First-principles data

compound & space group & functional & volume [Å³ per atom] & experimental value \\
\hline
triclinic Ir3 Sn4 & P$\bar{1}$ & SevenNet-0 (machine-learned potential) & 20.6 & - \\
tetragonal As2 Bi1 Ga4 P1 & P$\bar{4}$m2 & PET-MAD-S 1.6 (machine-learned potential) & 24.2 & - \\
monoclinic Ag1 Bi3 Na2 S8 Zr1 & C2/m & DFT-PBEsol & 23.5 & - \\
tetragonal Ag5 Ca1 Mg1 & I$\bar{4}$m2 & BEEF-vdW & 21.2 & - \\
tetragonal Ag2 Ni1 O2 Se2 Sr2 & I4/mmm & DFT-r2SCAN & 18.1 & - \\
TaV2 & P63/mmc & MACE-MPA-0 (machine-learned potential) & 15.2 & TaV2 (Fd-3m): volume 15.29 Å³/atom (diffraction) \\
monoclinic Cd2 Mg1 S6 Zn3 & Pm & PET-OMAD-S (machine-learned potential) & 21.6 & - \\
Sc3BiTe2 & I4/mmm & DFT-r2SCAN & 26.0 & - \\
rhombohedral Ba1 In1 Rh2 & R$\bar{3}$m & PET-OMat-S (machine-learned potential) & 26.7 & - \\
orthorhombic ordered Mo$_{0.5}$W$_{1.5}$Ru$_{5}$Cu & Imm2 & DFT-HSE06 & 13.6 & - \\
LuLaO2 & R-3m & SevenNet-l3i5 (machine-learned potential) & 15.3 & - \\
monoclinic As1 Br1 S1 & P2$_{1}$/m & DFT (LDA) & 23.7 & - \\